DFT results

Cu2ZnCl4 in P-42m, tetragonal
functional: r2SCAN+D3(BJ)
ε_s: 6.1

ZrTi3Mo6Cr2 in R3m
functional: HSE06
volume per atom: 16.1 Å³/atom

La2AgZn3 in P-6m2
functional: r2SCAN
calculated E_g: 0.00 eV

MnGaSn in I4mm, tetragonal, ε_biax = +1% in the (001) plane
functional: HISS
volume per atom: 20.7 Å³/atom

Sr2CdI6 in P-31m, trigonal
functional: HSE06+D3
ω_max(Γ) of the simulation cell: 137.2 cm⁻¹

BiSbAlS4Br in Cm, monoclinic, ε_biax = -1.6% in the (001) plane
functional: HSE06+D3(BJ)
calculated E_g: 2.13 eV

Al3NP2 in Imm2, orthorhombic, at 15 gigapascals
functional: HSE06
distance from N to its farthest first-shell neighbor: 1.942 Å
change in cell volume: -10.06 %

Y2PdPtAu2Ag2 in C222, orthorhombic
functional: r2SCAN
bulk modulus: 117 GPa

BaSiF6 (barium fluorosilicate) in R-3m, rhombohedral, uniaxially strained by +1% along [0001]
functional: LDA
remark: without LO-TO splitting
top zone-centre optical mode: 726 cm⁻¹

Ta5Re in P4/mmm, tetragonal
functional: PBEsol
C33: 321.4 GPa
C44: 103.8 GPa
Voigt-Reuss-Hill Poisson ratio ν_VRH: 0.322
longitudinal sound velocity v_l (polycrystalline): 4.505 km/s
aggregate shear-wave velocity V_S: 2.307 km/s
Debye characteristic temperature from elastic data: 299.0 K

Cs2O in Fm-3m, on the lattice of Rb2O
functional: PBE0
calculated E_g: 3.77 eV
lab value: Cs2O (R-3m): band gap 2.1 eV (n-type, approximate)

ordered Cd0.25Mg0.75Te in Pmm2, orthorhombic
functional: HSE06
calculated E_g: 2.71 eV
lab value: Cd0.25Mg0.75Te (alloy, F-43m): band gap 2.8 eV (film)

Cu2TeF6 in P-31m
functional: PBEsol
remark: doubtful: the cell is unstable against strain in DFT
C11: 86.65 GPa
C12: 72.28 GPa
C13: 84.59 GPa
C33: 121.6 GPa
C44: -26.03 GPa

MgBeGe2P4 in I-4, tetragonal, ε_biax = -1% in the (110) plane
functional: SCAN0
calculated E_g: 2.65 eV

ordered Ba1.5Sr0.5ZnS3 in Cm, monoclinic
functional: PET-OMat-S (machine-learned potential)
remark: without LO-TO splitting
top zone-centre optical mode: 288 cm⁻¹

delafossite copper gallium oxide, uniaxially strained by +1.6% along [0001]
functional: LDA
remark: without LO-TO splitting
top zone-centre optical mode: 707 cm⁻¹
lab value: unstrained CuGaO2 (rhombohedral delafossite, R-3m): highest zone-centre phonon 729 cm⁻¹ (Raman spectroscopy)

Ir2ZnAl in P4/mmm, tetragonal
functional: vdW-DF3-opt2
volume per atom: 13.6 Å³/atom

MoNbRuCu in P2/m, monoclinic, at the lattice parameters of TaNbRuCu
functional: HSE06
average DOS within approximately ±0.2 eV of the Fermi level: 0.635 states/eV per atom
mean Fermi speed: 4.705 10⁵ m/s

Sc2GeS in R-3m, rhombohedral
functional: PBEsol
bulk modulus: 90 GPa

LiTaN2 in I-42d, tetragonal
functional: PBEsol
remark: doubtful
harmonic mean of the directional hole effective masses: 1.564 m_e

HfSn2S2Se4 in P3m1, trigonal
functional: r2SCAN+rVV10
remark: without LO-TO splitting
top zone-centre optical mode: 338 cm⁻¹

Ta3Nb2Ag in P4/mmm, tetragonal
functional: r2SCAN
average DOS within approximately ±0.2 eV of the Fermi level: 0.912 states/eV per atom
isotropically averaged Drude plasma energy: 5.272 eV
in-plane Drude plasma frequency: 5.845 eV
unscreened plasma frequency along c: 3.880 eV
mean ρ_0 × λ over crystal directions: 8.872 10⁻¹⁶ Ω m²
resistivity–mean free path product in the basal plane: 7.281 10⁻¹⁶ Ω m²

NaYS2 in P-3m1
functional: LDA
heat of formation: -2.10 eV atom⁻¹

K3Ta2SbO9 in P-3m1
functional: r2SCAN
heat of formation: -2.54 eV atom⁻¹

chalcopyrite CuBS2, uniaxially strained by +0.5% along [110]
functional: HSE06
calculated minimum direct band gap: 2.764 eV
lab value: unstrained CuBS2 (I-42d): band gap 3.61 eV (powder, UV-Vis diffuse reflectance)

inverse Heusler Mn2NiGa in F-43m, cubic
functional: r2SCAN-L
total magnetic moment per atom: 1.89 Bohr magnetons per atom

Ac2O3 in P-3m1, at 4 GPa
functional: HSE06
calculated E_g: 5.14 eV

AuMgBi in R-3m, rhombohedral
functional: AM05
average DOS within approximately ±0.2 eV of the Fermi level: 0.417 states/eV per atom

Hf2MoPd in Cmmm, orthorhombic
functional: vdW-DF3-opt2
average DOS within approximately ±0.4 eV of the Fermi level: 0.675 states/eV per atom

K2HfF4BrCl in Cm, monoclinic, at 3 gigapascals
functional: HSE06
calculated minimum direct band gap: 6.620 eV

CaSe2 in C2/c, monoclinic
functional: HSE06
calculated E_g: 1.33 eV

TiNbNi2Zn2 in P-3m1, trigonal
functional: PBEsol
resistivity–mean free path product in the basal plane: 17.83 10⁻¹⁶ Ω m²
bulk resistivity × MFP, c direction: 8.325 10⁻¹⁶ Ω m²
Voigt-Reuss-Hill Poisson ratio ν_VRH: 0.302
longitudinal sound velocity v_l (polycrystalline): 5.809 km/s
aggregate shear-wave velocity V_S: 3.094 km/s
Debye characteristic temperature from elastic data: 436.2 K